DFT results

We ran r2SCAN meta-GGA on lead replacing indium (site 2 of 3) in In3GaAlSb5 (R3m) (1/12 substitution) and found that its cell parameter a is 4.540 Å, its unit cell dimension c is 55.66 Å, its average nearest-neighbor distance at the 4-coordinate dopant site is 2.936 Å and its ΔV<sub>atom</sub>/V<sub>atom</sub> is 1.032 %.
As measured, Ge3N4 (P31c) has a = 8.196, c = 5.93 Å (α). When α-germanium(IV) nitride is calculated with r2SCAN meta-GGA, the cell parameter a is 8.223 Å and the unit cell dimension c is 5.945 Å.
When a F dopant on an O site (next to 2 Al, 1 Ga and 1 Zn) in Al<sub>3</sub>GaZn<sub>2</sub>O<sub>8</sub> (R-3m, #166) (site fraction 1/16) is calculated with DFT (PBEsol), the cell parameter a is 5.790 Å, the unit cell dimension c is 14.46 Å, the average nearest-neighbor distance at the 4-coordinate dopant site is 2.126 Å and the ΔV<sub>atom</sub>/V<sub>atom</sub> is 2.791 %.
Experimentally, TlInSe2 (I4/mcm) has a = 8.084, c = 6.844 Å (TlSe type, 298 K, X-ray powder diffraction) and a density of 7.18 g/cm³ (tetragonal, single crystal, 293 K). When TlSe-type thallium indium diselenide is calculated with DFT (PBEsol), the cell parameter a is 7.967 Å, the unit cell dimension c is 6.798 Å, the ρ is 7.346 g/cm3, the avg. NN distance r<sub>NN</sub> is 2.811 Å and the average bond length from In to its 4 closest atoms is 2.617 Å.
When a Mg dopant on an Ag site (site 1 of 3) in Ag<sub>3</sub>Li<sub>3</sub>Cl<sub>5</sub>Br (P3m1, #156) (site fraction 1/9) is calculated with DFT (PBEsol), the cell parameter a is 3.720 Å, the unit cell dimension c is 19.02 Å, the average nearest-neighbor distance at the 6-coordinate dopant site is 2.640 Å and the ΔV<sub>atom</sub>/V<sub>atom</sub> is 1.131 %.
When KAlF4 (P4/mbm) is measured, a = 5.043, c = 6.157 Å (diffraction). When potassium aluminum tetrafluoride (P4/mbm, #127) is calculated with DFT (PBEsol), the cell parameter a is 5.060 Å and the unit cell dimension c is 6.196 Å.
When a sheet of ScSb<sub>3</sub>STe<sub>5</sub> is calculated with DFT (PBEsol), the cell parameter a is 4.061 Å, the b lattice parameter is 7.371 Å, the avg. NN distance r<sub>NN</sub> is 2.816 Å, the thickness d from the bottommost to the topmost atom is 7.355 Å and the average bond length from S to its 3 closest atoms is 2.651 Å.
When Mg7ZnO8 (P2/m) is calculated with DFT (PBE), the cell parameter a is 5.214 Å, the b lattice parameter is 3.013 Å and the unit cell dimension c is 9.986 Å.
When BiBaO<sub>2</sub>Br (I4mm, #107) is calculated with DFT (PBEsol), the cell parameter a is 4.058 Å, the unit cell dimension c is 13.45 Å, the ρ is 6.872 g/cm3, the avg. NN distance r<sub>NN</sub> is 2.545 Å and the shortest interatomic distance is 2.245 Å.
We ran DFT (PBE) on N substituting for O (site 5 of 5) in NbVO5 (Cc) (10% N) and found that its cell parameter a is 12.44 Å, its b lattice parameter is 4.876 Å, its unit cell dimension c is 5.673 Å, its average nearest-neighbor distance at the 2-coordinate dopant site is 1.975 Å and its ΔV<sub>atom</sub>/V<sub>atom</sub> is 2.269 %.
When CoNiAl2 (P21) is calculated with DFT (PBEsol), the cell parameter a is 4.562 Å, the b lattice parameter is 4.556 Å, the unit cell dimension c is 4.567 Å, the ρ is 6.003 g/cm3, the avg. NN distance r<sub>NN</sub> is 2.377 Å and the conventional unit-cell parameter β is 90.23 deg.
When a Cl dopant on an O site (site 3 of 4) in Zn<sub>2</sub>MgO<sub>3</sub> (R3, #146) (8.33% Cl-doped) is calculated with r2SCAN meta-GGA, the cell parameter a is 5.745 Å, the unit cell dimension c is 15.83 Å, the average nearest-neighbor distance at the 4-coordinate dopant site is 2.482 Å and the ΔV<sub>atom</sub>/V<sub>atom</sub> is 6.130 %.
Experiment gives GeTe (R3m) a = 4.164, c = 10.69 Å (rhombohedral, 298 K, hexagonal axes). We ran DFT (PBE) on α-GeTe (R3m) and found that its cell parameter a is 4.220 Å and its unit cell dimension c is 10.87 Å.
When ZnRu<sub>2</sub>Si (P4/mmm, #123) is calculated with DFT (PBEsol), the cell parameter a is 2.907 Å and the unit cell dimension c is 6.019 Å.
We ran DFT (PBEsol) on NiCo<sub>2</sub>Fe (Pmm2, #25) and found that its cell parameter a is 2.460 Å, its b lattice parameter is 4.011 Å, its unit cell dimension c is 4.272 Å, its ρ is 9.156 g/cm3, its avg. NN distance r<sub>NN</sub> is 2.453 Å and its average bond length from Co to its 12 closest atoms is 2.461 Å.
In the lab, AuCsCl3 (I4/mmm) shows a = 7.49, c = 10.87 Å (tetragonal perovskite superlattice). When tetragonal AuCsCl<sub>3</sub> perovskite is calculated with DFT (PBEsol), the cell parameter a is 7.310 Å and the unit cell dimension c is 10.83 Å.